Simulation summary

When ZnHfN2 (space group P3m1) is calculated with DFT-PBEsol, the atomic volume is 12 A^3/atom.
We ran DFT-r2SCAN on ordered Sb2S0.5Se2.5 (space group C2/m) (remark: doubtful) and found that its atomic volume is 29 A^3/atom.
When InLaCuGa2 (space group I-4m2) is calculated with AM05, the atomic volume is 20 A^3/atom.
When Li3YSc2S3Te3 (space group P31m) (+0.8% isotropic strain within the (10-10) plane) is calculated with DFT-PBEsol, the atomic volume is 24 A^3/atom.
When Sc2GaN3 (space group C2/m) is calculated with DFT-r2SCAN, the atomic volume is 11 A^3/atom.
We ran sX-LDA on AlAs (space group P42/mnm) and found that its atomic volume is 23 A^3/atom. Experimentally, AlAs (F-43m) has a volume of 22.67 Å³/atom (diffraction).
When NaMgSbO4 (space group I-4) (at p = 20 GPa) is calculated with PET-OMat-S (machine-learned potential), the atomic volume is 12 A^3/atom.
We ran DFT-PBEsol on alpha-Si3N4 and found that its atomic volume is 11 A^3/atom. In the lab, it shows a volume of 10.49 Å³/atom (diffraction).
We ran optB88-vdW on IrCoAl2 (space group Fm-3m) and found that its atomic volume is 13 A^3/atom.
We ran DFT-PBEsol on FrMnBr3 (space group P63/mmc) (remark: not the ground state) and found that its atomic volume is 32 A^3/atom.
When NaSnN (space group P63mc) is calculated with r²SCAN+D3(BJ), the atomic volume is 17 A^3/atom. Experiment gives it a volume of 17.44 Å³/atom (220 K, diffraction).
When MgGeAsP (space group I212121) is calculated with DFT (LDA), the atomic volume is 23 A^3/atom.
When Y3B2 (space group R-3m) is calculated with rVV10, the atomic volume is 23 A^3/atom.
When FeIrCu2 (space group P4mm) is calculated with DFT-r2SCAN (remark: not the ground state), the atomic volume is 12 A^3/atom.
We ran DFT-PBEsol on LaPdSb (space group F-43m) and found that its atomic volume is 26 A^3/atom.
When ordered InAs0.5P0.5 (space group Cm) is calculated with PET-OMat-S (machine-learned potential), the atomic volume is 28 A^3/atom.